DFT results

Task: estimate the PBE0@PBE result for tetragonal bismuthyl bromide (P4/nmm, tetragonal).
Answer: calculated band gap E_g 3.77 eV
As measured, BiOBr (P4/nmm) has a band gap of 2.8 eV (matlockite (PbFCl type), approximate).

Q: What does GLLB-SC give for zinc germanium nitride (Pna21, orthorhombic) (using the ZnSiN2 cell parameters)?
A: The calculated band gap E_g is 3.78 eV.
Measurements on unstrained ZnGeN2 (Pna21) find a band gap of 3.2 eV.

Q: What does GW (G0W0@PBE) give for Rb3Cl2I (P-6m2)?
A: The calculated band gap E_g is 5.73 eV.

Q: What does r2SCAN give for HfZrW2P4 (Pmm2) (-0.75% biaxial strain in the (010) plane)?
A: The calculated band gap E_g is 0.00 eV.

Task: estimate the PBE result for a 2D sheet of tungsten molybdenum telluride WMoTe4 (biaxial in-plane strain ε = +1.2%).
Answer: calculated band gap E_g 0.92 eV

Task: estimate the HSE06@PBE result for 4H-silicon carbide (+2.25% biaxial strain parallel to (0001), zero out-of-plane strain).
Answer: calculated band gap E_g 3.09 eV
Experimentally, unstrained SiC (4H, P63mc) has a band gap of 3.23 eV (approximate).

Q: What does GLLB-SC give for magnesium dichloride (Cmcm, orthorhombic)?
A: The calculated band gap E_g is 7.35 eV.
In experiments on MgCl2 (R-3m), the band gap is 9.2 eV.

Task: estimate the HSE06@PBE result for the hafnium zirconium oxide Hf3ZrO8 (P1, triclinic).
Answer: calculated band gap E_g 6.08 eV

Q: What does HSEsol give for the magnesium zinc oxide Mg3Zn2O5 (R-3m, rhombohedral)?
A: The calculated band gap E_g is 4.64 eV.

Task: estimate the HSE06@PBE result for silver(I) carbonate (P21/m, monoclinic) (-2.4% strain applied along the [010] axis).
Answer: calculated band gap E_g 1.84 eV
Experimentally, unstrained Ag2CO3 (monoclinic, P21/m) has a band gap of 2.5 eV.

Task: estimate the r²SCAN+rVV10 result for 1T-titanium diselenide (P-3m1, trigonal) (biaxially strained by -1.6% in the (0001) plane).
Answer: calculated band gap E_g 0.00 eV
When unstrained TiSe2 (1T, normal state (1x1x1), P-3m1) is measured, the band gap is 0.08 eV (300 K, ARPES).

Task: estimate the AM05 result for the tantalum vanadium oxide TaVO5 (I4mm, tetragonal) (remark: doubtful: the gap is so narrow that the bands may be crossed or inverted).
Answer: calculated band gap E_g 0.12 eV